First-principles data

Compound	Symmetry	System	experiment	Functional	Unit-cell parameter a [Å]	Lattice constant b [Å]	c [Å]	D_calc [g/cm^3]	Average nearest-neighbour interatomic distance [Å]	Shortest center-to-vertex distance in the Si coordination polyhedron [Å]
Si2CN4	Aea2	+1% biaxial strain in the (001) plane	Si2CN4 (Aea2): a = 5.44, b = 13.58, c = 4.81 Å (powder, diffraction, on the paper's own axes)	DFT-r2SCAN	5.523	14.06	4.828	2.200	1.496	1.702